Calculations on tetragonal barium aluminum tantalate (P4/mmm, No. 123) with DFT-HSE06 yield a calculated Eg of 2.20 eV.
With DFT-HSE06, we obtain for an isolated sheet of ordered SnS1.5Se0.5 (uniaxial ε = +1.5% along the shortest lattice translation) a calculated Eg of 1.79 eV.
Calculations on an isolated sheet of silicon diselenide with HSEsol yield a calculated Eg of 1.10 eV.
Calculations on monoclinic lanthanum scandate (P21/m, No. 11) (using the LaYO3 cell parameters) with RPBE yield a calculated Eg of 4.06 eV. When unstrained LaScO3 (Pnma) is measured, the band gap is 6.0 eV (onset of optical conductivity).
With rev-vdW-DF2, we obtain for alpha-AuO2F6 (at 4 GPa) a calculated Eg of 0.00 eV.
With DFT-PBEsol, we obtain for rhombohedral Cd4SrS5 (R-3m, No. 166) a calculated Eg of 0.78 eV.
With DFT-PBEsol, we obtain for trigonal SnTiS (P3m1, No. 156) a calculated Eg of 0.00 eV.
Calculations on ferroelectric sodium nitrite (biaxially strained by -1.2% in the (100) plane) with DFT (LDA) yield a calculated Eg of 2.29 eV. In experiments on unstrained NaNO2 (Imm2), the optical gap is 3.14 eV (293 K).
Calculations on trigonal ordered Ga0.5In0.5As0.5Sb0.5 (P3m1, No. 156) (biaxially strained by -0.75% in the (0001) plane) with DFT-r2SCAN yield a calculated Eg of 0.00 eV.
With PBE+D3, we obtain for Li8PbO6 (R-3) (+4.5% shear strain between [1-100] and [0001]) a calculated Eg of 2.64 eV.
With DFT-PBEsol, we obtain for TaNbO5 (P2/m) a calculated Eg of 2.66 eV.
With DFT-PBE, we obtain for monoclinic silicon dioxide (C2, No. 5) a calculated Eg of 5.75 eV. When SiO2 (amorphous, fused silica) is measured, the band gap is 9.0 eV (298 K).